Computed values

lithium hexafluorotantalate (LiTaF₆) [Fm3̄m, no. 225] by DFT-PBEsol (remark: without LO-TO splitting) -> top zone-centre optical mode 699 cm^-1
magnesium hexafluorostannate (MgSnF₆) [Fm3̄m, no. 225] by DFT-PBEsol (remark: without LO-TO splitting) -> top zone-centre optical mode 638 cm^-1
Zn3BeSe4 [P-43m] by r²SCAN+rVV10 (remark: without LO-TO splitting) -> top zone-centre optical mode 455 cm^-1
Cs₂PbO₃ [Cmcm, no. 63] by DFT-HSE06 (remark: without LO-TO splitting) -> top zone-centre optical mode 597 cm^-1
elpasolite Cs₂KAlF₆ by DFT-r2SCAN (remark: without LO-TO splitting) -> top zone-centre optical mode 553 cm^-1
trirutile-type lithium hexafluorotitanate by r²SCAN+rVV10 (remark: without LO-TO splitting) -> top zone-centre optical mode 715 cm^-1
caesium hexafluorogermanate (Cs₂GeF₆) [Fm3̄m, no. 225] by DFT-r2SCAN (remark: without LO-TO splitting) -> top zone-centre optical mode 598 cm^-1; vs measured: highest zone-centre phonon = 614 cm⁻¹ (powder, Raman)
KZnSb [P63/mmc] by r²SCAN+rVV10 (remark: without LO-TO splitting) -> top zone-centre optical mode 212 cm^-1
LiSbF6 [Fm-3m] by DFT-r2SCAN (remark: without LO-TO splitting) -> top zone-centre optical mode 665 cm^-1
KLiTe [P6₃/mmc, no. 194] by r²SCAN+rVV10 (remark: without LO-TO splitting) -> top zone-centre optical mode 338 cm^-1
cubic zinc fluorozirconate by DFT-r2SCAN (remark: without LO-TO splitting) -> top zone-centre optical mode 664 cm^-1
Cs3CoF6 [Fm-3m] by DFT-r2SCAN (remark: without LO-TO splitting) -> top zone-centre optical mode 547 cm^-1
CuBe₂GaTe₄ [I4̄2m, no. 121] by DFT-HSE06 (remark: without LO-TO splitting) -> top zone-centre optical mode 474 cm^-1